Simulation summary

Compound & Symmetry & Case & Functional & Cell volume per atom [A^3/atom] & expt. \\
\hline
PbVO$_{3}$ & P4mm & - & DFT (r2SCAN) & 13.7 & volume 13.45 Å³/atom (90 K, diffraction) \\
telluronevskite (Bi3TeSe2) & P-3m1 & - & r²SCAN+D4 & 32.0 & - \\
HgBeSe$_{2}$ & I$\bar{4}$2d & - & hybrid DFT (HSE06) & 22.3 & - \\
La$_{3}$AlO$_{6}$ & Cmc2$_{1}$ & - & r²SCAN+rVV10 & 15.4 & - \\
ScSe$_{3}$ & Cmcm & - & rev-vdW-DF2 & 21.1 & - \\
Rb$_{2}$InGe$_{4}$As$_{7}$ & Cm & non-spin-polarized & r²SCAN+rVV10 & 28.1 & - \\
Y2Co2O7 & Fd-3m & - & DFT (r2SCAN) & 10.8 & - \\
SrLaGaO4 & P212121 & - & DFT (r2SCAN) & 14.8 & - \\
ilmenite nickel titanium trioxide & - & - & DFT (r2SCAN) & 10.0 & volume 10.08 Å³/atom (diffraction) \\
NaNi$_{2}$O$_{3}$ & P$\bar{3}$m1 & - & DFT (r2SCAN) & 9.5 & - \\
zinc metasilicate & Pbca & - & r²SCANh & 11.0 & volume 10.91 Å³/atom (diffraction) \\
α-aluminum orthoarsenate & - & - & DFT (r2SCAN) & 13.7 & volume 13.63 Å³/atom (293 K, diffraction) \\
Ca$_{4}$Ru$_{6}$O$_{19}$ & I23 & - & DFT (r2SCAN) & 12.9 & - \\
Cu$_{3}$ZnV$_{4}$O$_{14}$ & P1 & - & r²SCAN+U & 13.3 & - \\
Ta5Ge3B & P63/mcm & - & DFT (r2SCAN) & 15.1 & - \\
YCu$_{6}$O$_{8}$I & Fm$\bar{3}$m & - & DFT (r2SCAN) & 12.3 & - \\
L21 Ni$_{2}$HfSn & - & - & DFT (r2SCAN) & 15.1 & volume 15.19 Å³/atom (diffraction) \\
NbMnPd$_{6}$ & P4/mmm & - & DFT (r2SCAN) & 15.2 & - \\
Y$_{2}$Ag$_{3}$ & I4/mmm & - & DFT (r2SCAN) & 22.3 & - \\
Er$_{4}$C$_{2}$O & R$\bar{3}$m & - & DFT (r2SCAN) & 17.8 & - \\
Sc3ZrO & P4/mmm & - & DFT (r2SCAN) & 18.9 & - \\
Pd$_{5}$Si$_{2}$ & C2/c & - & DFT (r2SCAN) & 14.7 & - \\
ScTi2N2 & R-3m & - & DFT (r2SCAN) & 12.0 & - \\
CuTlAs & P4/nmm & - & DFT (r2SCAN) & 22.1 & - \\